First-principles data

Q: What does CAM-B3LYP+SOC give for Na2GeTeO6 in R-3?
A: The volume is 10 Å³/atom.
When Na2GeTeO6 (P-31c) is measured, the volume is 11.96 Å³/atom (diffraction).

Q: What does MS2 give for Nb2Hf3Sc in P-62m?
A: The density of states within about 0.2 eV of the Fermi level is 1.214 states/eV per atom.

Task: estimate the DFT (PBEsol) result for FrCs3Cl4 in Cmmm.
Answer: formation energy -2.0 eV/atom

Task: estimate the HSE06 hybrid DFT result for YIn2Sc3N6 in Amm2.
Answer: density 6.052 g/cm³, mean distance to the nearest neighbour 2.249 Å, lattice constant a 4.617 Å, lattice constant b 4.619 Å, lattice constant c 13.83 Å and mean distance from the Y site to its 6 nearest neighbours 2.328 Å

Task: estimate the DFT-LDA result for Zr3S2Se2Te2 in P3m1.
Answer: density of states within about 0.2 eV of the Fermi level 0.260 states/eV per atom

Q: What does r2SCAN meta-GGA give for CdMgBa in P-6m2?
A: The volume is 34 Å³/atom.

Q: What does DFT (PBEsol) give for InAuNb3Hf in P1?
A: The volume is 18 Å³/atom.

Task: estimate the RPA@PBEsol result for FeRuZrSc in F-43m (remark: doubtful: it includes the strain energy of another functional's geometry).
Answer: formation energy -0.4 eV/atom

Task: estimate the DFT (PBEsol) result for MoNb4C2N3 in P-6m2.
Answer: lowest optical phonon at the zone centre (negative if imaginary) 109.7 cm⁻¹, resistivity from phonons at 300 K (in the basal plane) 19.77 μΩ cm, resistivity from phonons at 300 K (along c) 56.06 μΩ cm, electron-phonon coupling constant λ 0.245 and electrons' mean free path at 300 K 7.761 nm

Q: What does HSE06 hybrid DFT give for Al4YIn in P-3m1?
A: The calculated band gap is 0.0 eV.

Task: estimate the r2SCAN meta-GGA result for Co4IrSc in F-43m.
Answer: lattice constant a 6.735 Å, density 10.28 g/cm³ and mean distance to the nearest neighbour 2.504 Å

Q: What does r2SCAN meta-GGA give for ZnCuMo in P4mm?
A: The resistivity times mean free path, ρλ (along c) is 14.97 10⁻¹⁶ Ω m².

Q: What does HSE06 hybrid DFT give for Ir3Cu in Cmmm (-2.4% uniaxial strain parallel to [100])?
A: The volume is 14 Å³/atom.

Q: What does r2SCAN meta-GGA give for PbZrO4 in I-4m2?
A: The volume is 15 Å³/atom.

Q: What does DFT-LDA give for RuCo2NiSi8 in P4/mmm (remark: doubtful)?
A: The density of states within about 0.4 eV of the Fermi level is 0.354 states/eV per atom.

Task: estimate the HSE06 hybrid DFT result for InZnAgZr in P4mm.
Answer: bulk modulus 93 GPa

Q: What does optB88-vdW give for NbSe2 in R-3m?
A: The volume is 23 Å³/atom.
In the lab, NbSe2 (P-6m2) shows a volume of 22.24 Å³/atom (diffraction).

Task: estimate the SCAN+rVV10 result for AlGeP in R3m.
Answer: volume 21 Å³/atom

Q: What does r2SCAN meta-GGA give for CaFe2I6 in C2/m?
A: The largest spin moment on one atom is 3.578 μB.

Q: What does DFT (PBEsol) give for VPt in Pm-3m (remark: without LO-TO splitting)?
A: The highest zone-center phonon is 151 cm-1.

Q: What does r2SCAN+D3(BJ)-ATM give for CdCa2S3 in Immm (remark: doubtful)?
A: The mean electronic relative permittivity is 5.634 and the long-wavelength refractive index (mean over directions) is 2.374.

Task: estimate the r2SCAN meta-GGA result for Sc6Sn2SiTe3 in C2/m.
Answer: lowest optical phonon at the zone centre (negative if imaginary) 76.18 cm⁻¹

Q: What does r2SCAN+D3(BJ) give for ordered Ga0.2Al0.8P in R3m?
A: The volume is 20 Å³/atom.

Task: estimate the PET-MAD-S 1.6 (machine-learned potential) result for Al5Cu3 in Cmm2.
Answer: volume 14 Å³/atom